compound; symmetry; system; method; result; experiment
Mn₂Ni₄GaGe; C2/m; -; r²SCAN; calculated band gap E_g 0.0 eV; -
Pd₂AgSn₆; Immm; -; r²SCAN; formation enthalpy -0.2 eV/atom; -
MgAgSb; Cmcm; compare: mixture; GGA-PBE; "equilibrium volume V_0 (GGA-PBE) 23.17 Å3/atom; formation energy ΔE_f at the Perdew–Burke–Ernzerhof level -0.164 eV/atom"; MgAgSb (I-4c2): volume = 22.27 Å³/atom (diffraction)
Lu₄Ta₂O₁₁; C2/m; -; GGA-PBE; formation enthalpy -3.2 eV/atom; -